DFT results

compound  space group  case  method  remark  result  measured
LuScTa2O8  P2  -  GGA-PBEsol  -  formation energy from the elements -3.29 eV/atom  -
CoAuAg2  R3m  -  HSEsol  -  density of electronic states g(E) within roughly 0.2 eV on either side of the Fermi level 0.277 states/eV per atom; spin polarization around the Fermi energy -15.29 %; max. atomic spin moment ms 1.983 Bohr magnetons  -
rhombohedral MgGeN2 (magnesium germanium nitride)  R-3m, no. 166  -  HSE06 hybrid DFT  doubtful  formation energy from the elements 0.21 eV/atom  -
hexagonal GaRh3  P63/mmc, no. 194  -  GGA-PBEsol  without LO-TO splitting  highest phonon wavenumber at q = 0 (without LO–TO splitting) 264 cm⁻¹  -
trigonal Mo2W2S7Se  P3m1, no. 156  ε_biax = +0.75% in the (0001) plane  SCAN+rVV10  -  ⟨σ∥⟩ (tension positive) 2.252 GPa  -
half-Heusler ScPdSb  F-43m  -  vdW-DF-cx+U  -  calculated Eg 0.28 eV  band gap = 0.23 eV
rhombohedral Sn2Ge3S2Se3  R3m, no. 160  pressure: 2 GPa  DFT-LDA  -  volume per atom 21.3 Å³/atom  -
orthorhombic V6CN5  Amm2, no. 38  -  r2SCAN meta-GGA  -  volume per atom 9.3 Å³/atom  -
La2InCuSi2  P-6m2  -  GGA-PBEsol  doubtful  c-axis unscreened plasma energy 1.634 eV  -
tetragonal NbNa2RbO4  I-42m, no. 121  -  HSE06 hybrid DFT  -  calculated direct gap Eg,dir 5.884 eV  -
monoclinic Pb3SrO4  Pm, no. 6  -  HSE06 hybrid DFT  -  electron effective mass 0.35 m_0  -
orthorhombic K3Rb3OTe2  Fmm2, no. 42  -  MS0  -  volume per atom 36.7 Å³/atom  -
monoclinic Al4Pt4RhIr  C2/m, no. 12  -  r2SCAN meta-GGA  -  average distance d_avg from Rh to the 6 nearest atoms 2.540 Å; average distance d_avg from Ir to the 6 nearest atoms 2.543 Å  -
triclinic In2Ag2SeSTe2  P1, no. 1  -  r2SCAN+rVV10  doubtful: it includes the strain energy of another functional's geometry  alloy formation enthalpy from the Cc parent compounds AgInSTe and AgInSeTe 0.082 meV atom⁻¹  -
hexagonal AlHfSi  P-62m, no. 189  -  r2SCAN+SOC  doubtful: it includes the strain energy of another functional's geometry  formation energy from the elements -0.48 eV/atom  -
monoclinic ZrHf3O8  P2/m, no. 10  -  vdW-DF3-opt2  -  electron effective mass 0.93 m_0  -
tetragonal CdNaRbTe2  I-4m2, no. 119  -  TPSS  -  directionally averaged hole effective mass (harmonic mean) 0.430 m_0  -
orthorhombic SiO2 (silica)  Ibam, no. 72  ε_biax = -1.2% in the (010) plane  r2SCAN meta-GGA  -  volume per atom 12.7 Å³/atom  unstrained SiO2 (P3221): volume = 12.56 Å³/atom (298 K, diffraction)
Ga4AlBN6  R3  +1% uniaxial strain along [0001]  r2SCAN meta-GGA  -  cell length a 5.304 Å; unit-cell edge length c 15.11 Å; crystal density 5.421 g cm⁻³; ⟨dNN⟩ 1.784 Å; shortest center-to-vertex distance in the B coordination polyhedron 1.644 Å; maximum first-shell bond length around boron 1.682 Å  -
cubic PdRuAs  F-43m, no. 216  -  HSE06 hybrid DFT  -  volume per atom 15.5 Å³/atom  -
orthorhombic SnCs2BrI3  Immm, no. 71  -  r2SCAN meta-GGA  -  cell length a 5.827 Å; unit cell dimension b 6.145 Å; unit-cell edge length c 19.44 Å; crystal density 4.032 g cm⁻³; ⟨dNN⟩ 3.281 Å  -
MoCr7  I4/mmm  -  r2SCAN meta-GGA  doubtful: a missing or small moment may come from starting with too little spin, or none  formation energy from the elements 0.28 eV/atom  -
GaAl3N4  P-4m2  +2% biaxial strain in the (100) plane  WC  -  calculated direct gap Eg,dir 2.957 eV  Al0.75Ga0.25N (alloy, wurtzite, P63mc): band gap = 5.25 eV (film, 300 K, deep-UV photoluminescence)
orthorhombic Sn3AgAu4  Pmm2, no. 25  under uniaxial strain of -2% in the [001] direction  rSCAN  -  density of electronic states g(E) within roughly 0.2 eV on either side of the Fermi level 0.360 states/eV per atom  -
TaNiSi  F-43m  -  GGA-PBEsol  -  resistivity ρ at 300 K 60.9 uOhm cm  -
hexagonal HfSe  P-6m2, no. 187  -  GGA-PBEsol  -  density of electronic states g(E) within roughly 0.2 eV on either side of the Fermi level 0.091 states/eV per atom  -
trigonal ZnCd2Mg3Te6  P3m1, no. 156  -  GGA-PBEsol  without LO-TO splitting  highest phonon wavenumber at q = 0 (without LO–TO splitting) 276 cm⁻¹  -
monoclinic zirconium dioxide  P21/c, no. 14  under uniaxial strain of -3.6% in the [010] direction, other dimensions fixed  r2SCAN meta-GGA  -  calculated direct gap Eg,dir 4.644 eV  unstrained ZrO2 (monoclinic, P21/c): smallest direct gap = 5.3 eV (electron energy loss spectroscopy)
alpha-sodium disulfide  -  -  r2SCAN meta-GGA  -  cell length a 7.549 Å; unit-cell edge length c 5.356 Å; crystal density 2.075 g cm⁻³; ⟨dNN⟩ 2.496 Å  a = 7.629, c = 5.394 Å (α, Na2O2 type, X-ray diffraction), density = 2.01 g/cm³ (α, Na2O2 type)
CuCdGaS3  Cm  -  SOGGA  -  formation energy from the elements -0.57 eV/atom  -
tetragonal Zn2Co3Hf  P4/mmm, no. 123  -  PET-OMat-S (machine-learned potential)  -  formation energy from the elements -0.16 eV/atom  -
tetragonal Al2Ga2SrBa  P4mm, no. 99  -  r2SCAN meta-GGA  -  cell length a 4.440 Å; unit-cell edge length c 8.053 Å; crystal density 4.375 g cm⁻³; ⟨dNN⟩ 2.912 Å; average distance d_avg from Ga to the 4 nearest atoms 2.722 Å  -